DFT results

According to DFT-HSE06, YIn2AlN4 (I4/mmm, No. 139) has a calculated smallest direct gap of 1.777 eV.
According to DFT-PBEsol, V2CrMo3Mn6 (I4mm, No. 107) has a volume of 12.1 Å³ per atom.
At the CHGNet 0.3.0 (machine-learned potential) level, CsSn2Br5 (I4/mcm, No. 140) shows a volume of 38.5 Å³ per atom. As measured, it has a volume of 34.36 Å³/atom (diffraction).
According to DFT-r2SCAN, Mn4NiAl5 (P4/mmm) has a density of states within about 0.2 eV of the Fermi level of 0.448 states/eV per atom, a spin polarisation near the Fermi level of -24.91 % and a largest spin moment on one atom of 2.636 μB.
At the DFT-r2SCAN level, tungsten trioxide (R-3c, No. 167) shows a density of 7.324 g/cm³, a mean distance to the nearest neighbour of 1.906 Å, a lattice constant a of 5.254 Å and a mean distance from the W site to its 6 nearest neighbours of 1.906 Å. When WO3 (monoclinic, P21/c) is measured, the density is 7.2 g/cm³.
According to DFT-r2SCAN, KCdGeO3F (P-6m2, No. 187) (fixed KSrGeO3F cell) (remark: doubtful) has a hole mass (harmonic mean over directions) of 3.363 m_e.
At the DFT-PBEsol level, BaSnO3 (R-3) (at 20 GPa) shows a volume of 13.5 Å³ per atom. Experiment gives BaSnO3 (Pm-3m) at ambient pressure a volume of 13.87 Å³/atom (diffraction).
At the DFT (LDA) level, TaNbZn6 (P4/mmm, No. 123) (remark: doubtful: it includes the strain energy of another functional's geometry) shows an energy of formation of -0.14 eV per atom.
At the DFT (LDA) level, MnFeSn (Pnma, No. 62) shows a net moment of 1.55 μB per atom.
At the DFT-r2SCAN level, Nb3MoN4 (P-6m2, No. 187) (+1% equibiaxial strain in (0001)) shows a density of states within about 0.2 eV of the Fermi level of 0.282 states/eV per atom, an energy relative to the unstrained cell of 4.935 meV/atom and a mean in-plane stress, positive in tension of 7.112 GPa.
At the r2SCAN+rVV10 level, RhCo3 (P-6m2, No. 187) (uniaxial strain ε = +0.5% along [0001]) shows a net moment of 1.49 μB per atom.
At the DFT-HSE06 level, MnNiAl2 (P4/mmm, No. 123) (remark: doubtful) shows a volume of 13.7 Å³ per atom.
At the DFT-PBEsol level, Bi2SiN2O2 (P-3m1) (remark: doubtful) shows a static permittivity of 30.3.
According to MACE-MPA-0 (machine-learned potential), BaAu2SiS3Se (P1, No. 1) has a bulk modulus of 19 GPa.
At the PBEsol+D3 level, Na2HI (P4/mmm, No. 123) (remark: without LO-TO splitting) shows a top optical phonon of 341 cm⁻¹.
At the DFT-r2SCAN level, AuP3O8 (C2/m, No. 12) shows a volume of 12.7 Å³ per atom.